Calculated properties

IrPtW₂ (Pmm2), -1.5% isotropic strain within the (100) plane by optB88-vdW -> density of states within about 0.2 eV of the Fermi level 0.535 states/eV per atom, mean Fermi velocity 4.970 10⁵ m/s, energy relative to the unstrained cell 13.78 meV/atom, mean in-plane stress, positive in tension -9.960 GPa
Ge₂Sc₂Te₅ (P3̄m1), +0.5% isotropic strain within the (112̄0) plane by rev-vdW-DF2 -> volume 28.7 Å³ per atom
NbO₆Pb₂Tl (Amm2) by GGA-PBEsol (remark: doubtful) -> hole mass (harmonic mean over directions) 1.040 m_e
Cs₂LaTe₆YZn₂ (C2/m), +2% axial strain along [001] at fixed cross-section by PET-OMat-S (machine-learned potential) -> energy relative to the unstrained cell 2.249 meV/atom, uniaxial stress, positive in tension 0.901 GPa
Cu₂IN₂Sc (I4̄m2) by r²SCAN (remark: doubtful: it includes the strain energy of another functional's geometry) -> energy of formation -0.38 eV per atom
ordered CdS₀.₂₅Se₀.₅Te₀.₂₅ (Pmm2), +2% axial strain along [010] at fixed cross-section by HSE -> calculated smallest direct gap 1.072 eV
CuGe₂Pt (Pnnm) by DFT-LDA (remark: doubtful: it includes the strain energy of another functional's geometry) -> energy of formation -0.26 eV per atom
B4N3P (Cm), +1.5% biaxial strain in the (001) plane, other dimensions held by GGA-PBEsol -> hole mass (harmonic mean over directions) 0.358 m_e, energy relative to the unstrained cell 7.131 meV/atom, mean in-plane stress, positive in tension 10.31 GPa
collinsite (Ca₂H₄MgO₁₀P₂), +1% isotropic strain within the (001) plane by MACE-MPA-0 (machine-learned potential) -> volume 10.3 Å³ per atom [observed: unstrained Ca2H4MgO10P2 (P-1): volume = 9.77 Å³/atom (diffraction)]
Ga2BAs3 (Imm2), -3% biaxial strain in the (010) plane, other dimensions held by MACE-MPA-0 (machine-learned potential) -> lowest optical phonon at the zone centre (negative if imaginary) 75.74 cm⁻¹
Sr2Bi2O5 (P21/c), on the lattice of Ba2Bi2O5 by GGA-PBE -> mean distance to the nearest neighbour 2.239 Å, mean distance from the Sr site to its 5 nearest neighbours 2.673 Å
Al2SeS (R3m), at 4.5 GPa by PBE+D3(BJ) -> lattice constant a 3.555 Å, lattice constant c 45.37 Å, density 3.310 g/cm³, mean distance to the nearest neighbour 2.347 Å, shortest distance from Se to its first shell of neighbours 2.392 Å, longest distance from Se to its first shell of neighbours 2.393 Å
O₉Sr₃Ti₂Zr (P4/mmm) by GGA-PBE -> calculated band gap 1.87 eV
GeSi5N8 (I-4), +3% biaxial strain in the (100) plane by r²SCAN -> volume 10.1 Å³ per atom
G-phase Al₁₆Co₇Zr₆, uniaxial [001] strain of -1% by GGA-PBEsol -> volume 14.6 Å³ per atom
LaLuO₃ (P3m1), uniaxial [0001] strain of -0.8% by GGA-PBE -> lowest optical phonon at the zone centre (negative if imaginary) 95.10 cm⁻¹, mean electronic relative permittivity 4.511
Ni₃Ru₃TiW (Pmm2) by GGA-PBE -> density of states within about 0.2 eV of the Fermi level 0.960 states/eV per atom
HgS₃Zn₂ (P3m1) by DFT-LDA -> mean electron mass 0.09 electron masses
B1 HRb, biaxially strained by +1.5% in the (001) plane, cell otherwise fixed by GGA-PBEsol -> calculated band gap 2.71 eV [observed: unstrained HRb (Fm-3m): band gap = 4.91 eV (powder, optical transmission)]
ordered NiGe₀.₅Si₀.₅ (Pmc2₁), +0.5% isotropic strain within the (010) plane by GGA-PBEsol -> volume 12.5 Å³ per atom
S₂SeZn₃ (Cm), uniaxial [100] strain of -1.6% by r²SCAN -> longest distance from Se to its first shell of neighbours 2.439 Å, mean transverse strain 0.494 %
Al₂Ge₂KLa (Pmm2) by GGA-PBE -> energy of formation -0.33 eV per atom
SrCaZr2O6 (Fm-3m) by MACE-MPA-0 (machine-learned potential) -> lowest optical phonon at the zone centre (negative if imaginary) -210.3 cm⁻¹
Al3BP4 (P-43m) by GGA-PBE -> energy of formation -0.42 eV per atom